DFT results

Q: What does MACE-MPA-0 (machine-learned potential) give for cubic SrTiO3 (Pm-3m)?
A: The longitudinal speed of sound in a polycrystal is 8.003 km/s, the transverse speed of sound in a polycrystal is 4.668 km/s and the elastic Debye temperature is 668.4 K.
As measured, it has a longitudinal speed of sound of 8.03 km/s (perovskite, isotropic aggregate), a transverse speed of sound of 4.77 km/s (perovskite, isotropic aggregate value) and a Debye temperature of 515 K (from heat capacity below 9 K, on a single crystal).

Task: estimate the DFT-r2SCAN result for zinc-blende Si0.5Ge0.5.
Answer: longitudinal speed of sound in a polycrystal 6.592 km/s, transverse speed of sound in a polycrystal 4.047 km/s and elastic Debye temperature 479.8 K

Q: What does DFT (LDA) give for ordered InP0.5As0.5 (P3m1, No. 156) (remark: doubtful: the k-mesh, or the interpolation on it, may be too coarse)?
A: The longitudinal speed of sound in a polycrystal is 4.261 km/s, the transverse speed of sound in a polycrystal is 2.177 km/s and the elastic Debye temperature is 245.0 K.

Q: What does DFT-r2SCAN give for B2 RhSc (Pm-3m, No. 221)?
A: The longitudinal speed of sound in a polycrystal is 5.545 km/s, the transverse speed of sound in a polycrystal is 2.805 km/s and the elastic Debye temperature is 367.5 K.
In the lab, it shows a Debye temperature of 409 K (CsCl type, calorimetric, extrapolated to 0 K).

Q: What does DFT-PBE give for PbInLi2 (Fm-3m, No. 225)?
A: The longitudinal speed of sound in a polycrystal is 2.821 km/s, the transverse speed of sound in a polycrystal is 1.479 km/s and the elastic Debye temperature is 178.4 K.

Q: What does DFT (LDA) give for tin monosulfide (Fm-3m, No. 225) (on the lattice of PbS)?
A: The longitudinal speed of sound in a polycrystal is 4.219 km/s, the transverse speed of sound in a polycrystal is 2.508 km/s and the elastic Debye temperature is 283.4 K.
In experiments on unstrained SnS (Pnma), the longitudinal speed of sound is 3715 m/s (ultrasonic pulse echo) and the transverse speed of sound is 1701 m/s (ultrasonic pulse echo). In experiments on unstrained SnS (orthorhombic, Pnma), the Debye temperature is 270 K (80 K).

Q: What does vdW-DF-cx give for magnesium plumbide (Fm-3m, No. 225)?
A: The longitudinal speed of sound in a polycrystal is 3.821 km/s, the transverse speed of sound in a polycrystal is 2.224 km/s and the elastic Debye temperature is 244.2 K.
In experiments on Mg2Pb (Fm-3m), the Debye temperature is 274 K.

Q: What does MACE-MPA-0 (machine-learned potential) give for Co6WTa (Fm-3m, No. 225)?
A: The longitudinal speed of sound in a polycrystal is 5.709 km/s, the transverse speed of sound in a polycrystal is 3.200 km/s and the elastic Debye temperature is 464.2 K.